1. CsKO (No. 129): HSE density 3.689 g/cm³, mean distance to the nearest neighbour 2.590 Å, lattice constant a 5.017 Å, lattice constant c 6.725 Å, mean distance from the Cs site to its 8 nearest neighbours 3.258 Å
2. AlNbO4 (No. 30): HSE06+BSE binding energy of the lowest direct exciton 0.896 eV, energy of the lowest bright exciton 4.106 eV, refractive index at 589 nm with excitons 2.286
3. MgZrSe2 (P63/mmc): MS1 mean electron effective mass 0.59 m_e
4. TaV (No. 129), 4 + 4 superlattice: GGA-PBEsol resistivity from phonons at 300 K (in the basal plane) 22.03 μΩ cm, resistivity from phonons at 300 K (along c) 36.21 μΩ cm, electron-phonon coupling constant λ 1.068, electrons' mean free path at 300 K 2.354 nm; vs observed: Ta0.5V0.5 (alloy, Im-3m): electron–phonon coupling constant = 0.558 (by McMillan's formula, McMillan formula)
5. CoGe2Hf (No. 129), +1.5% biaxial strain in the (110) plane: PET-OMat-S (machine-learned potential) lowest optical phonon at the zone centre (negative if imaginary) 84.41 cm⁻¹
6. Hg2MgSe3 (No. 186): r²SCAN formation energy -0.6 eV/atom
7. Ba3N2 (R-3c): GGA-PBEsol (remark: doubtful: the gap is so narrow that the bands may be crossed or inverted) theoretical band gap 0.0 eV
8. CdCu4Sc (No. 216), +2.4% biaxial strain in the (110) plane, other dimensions held: HSE density of states within about 0.2 eV of the Fermi level 0.382 states/eV per atom, energy relative to the unstrained cell 12.26 meV/atom, mean in-plane stress, positive in tension 5.268 GPa
9. Ba2RuInO6 (Fm-3m), +1.5% biaxial strain in the (111) plane, other dimensions held: r²SCAN (remark: not the ground state) lowest optical phonon at the zone centre (negative if imaginary) 59.75 cm⁻¹
10. In5Sn (No. 65): r2SCAN+SOC density of states within about 0.2 eV of the Fermi level 0.448 states/eV per atom
11. IrRhTi2 (No. 225): GGA-PBEsol density of states within about 0.2 eV of the Fermi level 1.321 states/eV per atom, mean Fermi velocity 3.279 10⁵ m/s, Drude plasma energy (mean over directions) 5.926 eV, resistivity times mean free path, ρλ (mean over directions) 5.694 10⁻¹⁶ Ω m²
12. AcCsS2 (No. 194): MVS theoretical band gap 3.5 eV